{"compound": "B11 ZrAg", "method": "EAM (force field)", "remark": "doubtful: it relaxed to a cell whose proportions differ from the given one's by over 8%", "volume [Å³ per atom]": 20.4, "measured": "volume = 19.85 Å³/atom (diffraction)"}
{"compound": "LaYAl2O6", "space_group": "P4/mmm", "system": "at a pressure of 2.5 GPa", "method": "HSE06@PBE", "calculated band gap [eV]": 4.87}
{"compound": "ordered Cd0.5Hg0.5S", "space_group": "R3m", "method": "r2SCAN+rVV10", "formation energy [eV per atom]": -0.37}
{"compound": "ZrNiSn", "space_group": "P-62m", "method": "WC", "density of states within about 0.2 eV of the Fermi level [states/eV per atom]": 0.596}
{"compound": "rutile TiO2", "space_group": "P42/mnm", "system": "at 5 GPa", "method": "GGA-PBE", "lattice constant a [Å]": 4.604, "lattice constant c [Å]": 2.958, "density [g/cm³]": 4.231, "mean distance to the nearest neighbour [Å]": 1.953, "measured": "TiO2 (rutile, P42/mnm) at ambient pressure: a = 4.585, c = 2.953 Å, density = 4.25 g/cm³"}
{"compound": "Mg3SbBi", "space_group": "P3m1", "system": "+1.6% (0001) biaxial strain", "method": "GGA-PBE", "volume [Å³ per atom]": 28.7}
{"compound": "rock-salt TmN", "method": "PET-OMat-S (machine-learned potential)", "longitudinal speed of sound in a polycrystal [km/s]": 5.674, "transverse speed of sound in a polycrystal [km/s]": 3.531, "elastic Debye temperature [K]": 481.5}
{"compound": "Hf2ZrTi2N5", "space_group": "Imm2", "system": "ε_biax = +3% in the (001) plane, all other strains zero", "method": "vdW-DF-cx", "density of states within about 0.2 eV of the Fermi level [states/eV per atom]": 0.391, "energy relative to the unstrained cell [meV/atom]": 36.98, "mean in-plane stress, positive in tension [GPa]": 16.80}
{"compound": "TaSiC2", "space_group": "P3m1", "system": "ordered, space group P3m1, 12% unlike pairs", "method": "GGA-PBEsol", "formation energy [eV per atom]": -0.03}
{"compound": "TlAlO2", "space_group": "Fd-3m", "method": "GGA-PBEsol", "calculated band gap [eV]": 2.18}
{"compound": "WTaSi2", "space_group": "P-6m2", "method": "GGA-PBE", "density [g/cm³]": 11.20, "mean distance to the nearest neighbour [Å]": 2.565, "lattice constant a [Å]": 3.101, "lattice constant c [Å]": 7.494, "mean distance from the Ta site to its 12 nearest neighbours [Å]": 2.873}
{"compound": "ilmenite-type SnMnO3", "system": "at a pressure of 5 GPa", "method": "PBEsol+U", "net magnetic moment [μB per atom]": 0.00}
{"compound": "VNbCN", "space_group": "P3m1", "system": "+3% (0001) biaxial strain", "method": "SCAN", "volume [Å³ per atom]": 10.2}
{"compound": "LaCr4Al8", "space_group": "I4/mmm", "method": "GGA-PBE", "largest spin moment on one atom [μB]": 1.130}
{"compound": "NbCo2Ru", "space_group": "P4/mmm", "method": "GGA-PBEsol", "formation energy [eV per atom]": -0.18}
{"compound": "CuAlOSe", "space_group": "R3m", "method": "GGA-PBE", "density of states within about 0.2 eV of the Fermi level [states/eV per atom]": 0.139}
{"compound": "Ta2Nb4AsP5", "space_group": "Cm", "system": "uniaxially strained by +1% along [001]", "method": "GGA-PBE", "lattice constant a [Å]": 11.93, "lattice constant b [Å]": 3.340, "lattice constant c [Å]": 10.23, "density [g/cm³]": 8.191, "mean distance to the nearest neighbour [Å]": 2.547, "shortest distance from P to its first shell of neighbours [Å]": 2.532}
{"compound": "ZnGeN2", "space_group": "P3m1", "system": "in the ZnSiN2 lattice", "method": "r²SCAN", "remark": "doubtful: the gap is so narrow that the bands may be crossed or inverted", "calculated band gap [eV]": 0.14, "measured": "unstrained ZnGeN2 (Pna21): band gap = 3.2 eV (powder, diffuse reflectance at room temperature)"}
{"compound": "WNb2C3", "space_group": "P-3m1", "system": "ε_biax = +2% in the (0001) plane, all other strains zero", "method": "GGA-PBE", "mean distance to the nearest neighbour [Å]": 2.242, "shortest distance from W to its first shell of neighbours [Å]": 2.222, "longest distance from W to its first shell of neighbours [Å]": 2.222}
{"compound": "NiCuZn2", "space_group": "Pmmm", "system": "+2.4% biaxial strain in the (010) plane", "method": "r²SCAN", "density of states within about 0.2 eV of the Fermi level [states/eV per atom]": 0.377, "mean Fermi velocity [10⁵ m/s]": 7.093, "energy relative to the unstrained cell [meV/atom]": 1.865, "mean in-plane stress, positive in tension [GPa]": 0.399}
{"compound": "Li2AuIn", "space_group": "F-43m", "method": "GGA-PBE", "density of states within about 0.2 eV of the Fermi level [states/eV per atom]": 0.313, "mean Fermi velocity [10⁵ m/s]": 10.39}
{"compound": "B20 NiSi", "method": "GGA-PBE", "volume [Å³ per atom]": 11.5, "measured": "NiSi (Pnma): volume = 12.09 Å³/atom (diffraction)"}
{"compound": "MgZnSi2O6", "space_group": "R3", "method": "GGA-PBE", "mean electron effective mass [electron masses]": 0.37}
{"compound": "Ta2NbWRu4", "space_group": "P4mm", "system": "at a pressure of 8 GPa", "method": "rSCAN", "density of states within about 0.2 eV of the Fermi level [states/eV per atom]": 0.886}